Task: estimate the DFT-r2SCAN result for chalcopyrite LiInTe₂ in #122 (ε_biax = +2.4% in the (110) plane) (remark: without LO-TO splitting).
Answer: maximum zone-center phonon frequency (no LO-TO splitting) 300 cm⁻¹

Task: estimate the DFT-r2SCAN result for B2 C2 Y1 in #140 (remark: without LO-TO splitting).
Answer: maximum zone-center phonon frequency (no LO-TO splitting) 1360 cm⁻¹

Task: estimate the DFT-r2SCAN result for Be1 Cd1 Se1 Te3 Zn2 in #6 (remark: without LO-TO splitting).
Answer: maximum zone-center phonon frequency (no LO-TO splitting) 458 cm⁻¹

Task: estimate the DFT-r2SCAN result for Cs1 H1 O1 in #36 (ε_biax = -1.5% in the (001) plane) (remark: without LO-TO splitting).
Answer: maximum zone-center phonon frequency (no LO-TO splitting) 3617 cm⁻¹

Q: What does DFT-HSE06 give for Br2 Cl4 Rb2 Ti1 in #139 (remark: without LO-TO splitting)?
A: The maximum zone-center phonon frequency (no LO-TO splitting) is 338 cm⁻¹.

Task: estimate the DFT-r2SCAN result for Mg1 N1 Sc1 Y2 in #123 (remark: without LO-TO splitting).
Answer: maximum zone-center phonon frequency (no LO-TO splitting) 398 cm⁻¹

Q: What does DFT-HSE06 give for Cu1 Hf1 Mn1 Rh1 in #216 (fixed HfMnIrRh cell) (remark: without LO-TO splitting)?
A: The maximum zone-center phonon frequency (no LO-TO splitting) is 201 cm⁻¹.

Q: What does DFT-r2SCAN give for Cs3 Fr2 H6 Rb1 in #8 (remark: without LO-TO splitting)?
A: The maximum zone-center phonon frequency (no LO-TO splitting) is 715 cm⁻¹.

Experiment gives unstrained GaN (F-43m) a highest zone-centre phonon of 552 cm⁻¹.
Q: What does DFT-HSE06 give for NaCl-type GaN (ε_biax = -3% in the (111) plane) (remark: without LO-TO splitting)?
A: The maximum zone-center phonon frequency (no LO-TO splitting) is 327 cm⁻¹.

Task: estimate the SevenNet-l3i5 (machine-learned potential) result for Ca2Rh3As in R-3m (remark: without LO-TO splitting).
Answer: maximum zone-center phonon frequency (no LO-TO splitting) 228 cm⁻¹

Q: What does DFT-r2SCAN give for Bi1 Ga1 In1 N1 in #31 (fixed InGaNSb cell) (remark: without LO-TO splitting)?
A: The maximum zone-center phonon frequency (no LO-TO splitting) is 563 cm⁻¹.

In experiments on Ge0.875Sn0.125 (alloy, diamond cubic, biaxially strained, Fd-3m), the highest zone-centre phonon is 295 cm⁻¹ (film, 125 K, Raman spectroscopy).
Task: estimate the MACE-MPA-0 (machine-learned potential) result for Ge7 Sn1 in #115 (remark: without LO-TO splitting).
Answer: maximum zone-center phonon frequency (no LO-TO splitting) 260 cm⁻¹